Simulation summary

r2SCAN meta-GGA predicts that rhombohedral TiMo (space group R-3m) has a V/N of 16.1 A^3/atom.
GGA-PBE predicts that Ga5AlP3Sb3 (space group P3m1) has a V/N of 25.2 A^3/atom.
GGA-PBEsol gives TaNbP2 (space group P1) (Cm order) a V/N of 15.5 A^3/atom.
GGA-PBEsol gives CsCl-type LaHg (space group Pm-3m) a V/N of 28.4 A^3/atom. Experimentally, LaHg (Pm-3m) has a volume of 28.25 Å³/atom (diffraction).
EAM (force field) predicts that trigonal ordered W0.5Mo0.5Al5 (space group P312) has a V/N of 17.0 A^3/atom.
SevenNet-0 (machine-learned potential) gives Ca2MoFeSi2 (space group P-4m2) a V/N of 20.6 A^3/atom.
PBE+D3(BJ) gives cubic potassium hexachloroniobate(V) (space group F-43m) a V/N of 29.5 A^3/atom.
GGA-PBE gives Ni2STe (space group P-6m2) a V/N of 16.1 A^3/atom.
SevenNet-l3i5 (machine-learned potential) gives hexagonal tungsten carbide (space group P63mc) a V/N of 12.6 A^3/atom. Measurements on WC (P-6m2) find a volume of 10.38 Å³/atom (300 K, diffraction).
GGA-PBEsol gives orthorhombic LaMnSi2 (space group Cmcm) (-2% biaxial strain in the (010) plane) a V/N of 17.5 A^3/atom. Experimentally, unstrained LaMnSi2 (Cmcm) has a volume of 18.86 Å³/atom (293 K, diffraction).
DFT-LDA gives tetragonal PbSn4S5 (space group I4/mmm) (+2% uniaxial strain along [110]) a V/N of 24.2 A^3/atom.
GGA-PBEsol predicts that PbCdSeTe (space group R3m) has a V/N of 27.6 A^3/atom.